Calculations on Heusler-type Mn3Si with PBE0 yield a total magnetic moment per atom of 0.95 μ_B/atom.
Calculations on tetragonal Tl2TeBr6 (P4/mnc, No. 128) with MS2 yield a volume per atom of 33.7 Å³/atom. As measured, it has a volume of 33.10 Å³/atom (diffraction).
Calculations on pyrochlore Ti2Y2O7 with r²SCAN (remark: the highest polar mode's) yield a TO(Γ) frequency of 544 cm-1.
Calculations on cubic Bi4Pd3Ce3 (I-43d, No. 220) with rVV10 yield a calculated band gap of 0.22 eV.
With optB88-vdW, we obtain for Hg2SO4 (P2/c) a unit cell dimension a of 6.330 Å, a b lattice parameter of 4.465 Å, a unit-cell parameter c of 8.529 Å and a β of 92.64 °. Measurements on Hg2SO4 (P2/c) find a = 6.28, b = 4.427, c = 8.367 Å (X-ray diffraction, on the paper's own axes).
With HSE06+D3, we obtain for EuWO4 (I41/a) (remark: D3 may have made this false) a unit cell dimension a of 5.383 Å and a unit-cell parameter c of 11.794 Å. In experiments on it, a = 5.411, c = 11.936 Å (scheelite type).
Calculations on La2O2(SO4) (C2/c) with revPBE+D3 yield a calculated smallest direct band-gap energy E_g,dir of 4.95 eV. Measurements on it find a band gap of 5.3 eV (monoclinic).
With revPBE+D3, we obtain for LuNiC2 (Amm2) a longitudinal elastic wave velocity of 5.82 km/s, a speed of sound (shear) of 3.41 km/s and a Debye characteristic temperature of 499 K. Experiment gives LuNiC2 (monoclinic CDW superstructure, Cm) a Debye temperature of 500 K (single crystal, calorimetric, low temperature specific heat).
Calculations on geikielite (TiMgO3) with MACE-MPA-0 (a learned potential that was trained on PBE), at its own relaxed structure and not DFT's yield a volume per atom of 10.6 Å³/atom. In the lab, it shows a volume of 10.25 Å³/atom (diffraction).
With AM05, we obtain for orthorhombic TaBiO4 a volume per atom of 13.9 Å³/atom. When TaBiO4 (Pnna) is measured, the volume is 13.72 Å³/atom (diffraction).
With r2SCANh, we obtain for corundum-type V2O3 (R-3c, No. 167) a volume per atom of 10.0 Å³/atom. In experiments on it, the volume is 9.88 Å³/atom (diffraction).
With PBE0, we obtain for spinel Cr2FeS4 a total magnetic moment per atom of 0.29 μ_B/atom. Measurements on it find a net moment of 0.269 μB/atom (at 4.2 K, by magnetometry, on a single crystal).
With r2SCAN-L, we obtain for TaCl5 (C2/m) a unit cell dimension a of 18.716 Å, a b lattice parameter of 17.999 Å, a unit-cell parameter c of 5.968 Å and a β of 90.59 °.
With optB86b-vdW, we obtain for rhombohedral Sb2Te3 a volume per atom of 32.6 Å³/atom. As measured, it has a volume of 31.97 Å³/atom (302 K, diffraction).
With HSE, we obtain for monoclinic Ga4BaSe7 (Pc, No. 7) a calculated band gap of 2.57 eV. As measured, it has a band gap of 2.73 eV.
Calculations on corundum (Al2O3) with B3LYP yield a calculated band gap of 8.41 eV. Measurements on it find a band gap of 8.7 eV (hR10, ceramic, >99% purity).
Calculations on zinc-blende AlP (F-43m, No. 216) (structure from r2SCAN relaxation) with RPA yield a cohesive energy of 4.10 eV atom⁻¹. Experimentally, AlP (F-43m) has a cohesive energy of 193 kcal/mol (four-coordinate structure).
Calculations on K2Hg(CN)4 (Fd-3m) with PBE+D3 yield a calculated smallest direct band-gap energy E_g,dir of 5.92 eV.
With PBE0, we obtain for CsGdHgSe3 (Cmcm) (on the r2SCAN+rVV10 structure) a calculated band gap of 3.00 eV. Experimentally, it has a band gap of 2.53 eV (orthorhombic, single crystal, (001) face).
Calculations on B3 BeSe with r²SCAN yield a calculated band gap of 3.11 eV. Experiment gives BeSe (F-43m) a band gap of 4.0 eV.
With SCAN, we obtain for orthorhombic VAgCs2S4 (Fddd, No. 70) a unit cell dimension a of 5.810 Å, a b lattice parameter of 14.093 Å and a unit-cell parameter c of 24.390 Å. As measured, VAgCs2S4 (Fddd) has a = 5.846, b = 13.943, c = 24.241 Å (on the paper's own axes).
With HSEsol, we obtain for rhombohedral AlLaO3 (R-3c, No. 167) a calculated smallest direct band-gap energy E_g,dir of 5.41 eV. Experimentally, it has a band gap of 5.6 eV (single crystal, optical measurement).
With r2SCAN+D4, we obtain for cubic Sn2Ir (Fm-3m, No. 225) a volume per atom of 21.3 Å³/atom. Measurements on it find a volume of 21.22 Å³/atom (diffraction).
With HSE, we obtain for cubic GdAs (Fm-3m, No. 225) a unit cell dimension a of 5.887 Å. In the lab, it shows a = 5.86 Å (NaCl structure).
Calculations on orthorhombic VAg2I3O11 (Pbca, No. 61) with GGA-PBEsol yield a formation energy from the elements of -0.73 eV atom⁻¹.
With rVV10, we obtain for LiFePO4 (Pnma) a Fe spin magnetic moment m_s of 3.28 Bohr magnetons. When LiFePO4 (Pnma) is measured, the ordered moment is 4.09 μB (olivine, orthorhombic, for Fe, quoted from earlier work).
With r2SCANh, we obtain for cubic Fe4LaSb12 (Im-3, No. 204) (remark: perhaps far from converged in the k-mesh) a c33 of 156 GPa, a c44 of 46.6 GPa and a c66 of 46.6 GPa.
Calculations on hexagonal SnMn3 (P63/mmc, No. 194) with PBE+D3 yield a unit cell dimension a of 5.427 Å and a unit-cell parameter c of 4.332 Å. When it is measured, a = 5.66, c = 4.52 Å (Ni3Sn (D0_19) type, single-phase alloy near 21.4 at.% Sn, X-ray diffraction).
With HSE06+D3, we obtain for wurtzite ZnS a calculated band gap of 3.53 eV. Experiment gives ZnS (P63mc) a band gap of 3.91 eV (2H, 2 K, gap at Gamma).
With DD-r2SCANH with spin-orbit coupling, we obtain for CsCl-type CsAu (Pm-3m) (on the r2SCAN structure) a calculated band gap of 1.84 eV. In experiments on it, the optical gap is 2.6 eV (optical absorption).
Calculations on jamesonite (FePb4Sb6S14) with r²SCAN yield a formation energy from the elements of -0.44 eV atom⁻¹.
Calculations on hexagonal La5Ge3 (P63/mcm, No. 193) with r2SCAN0 yield a total magnetic moment per atom of 0.19 μ_B/atom.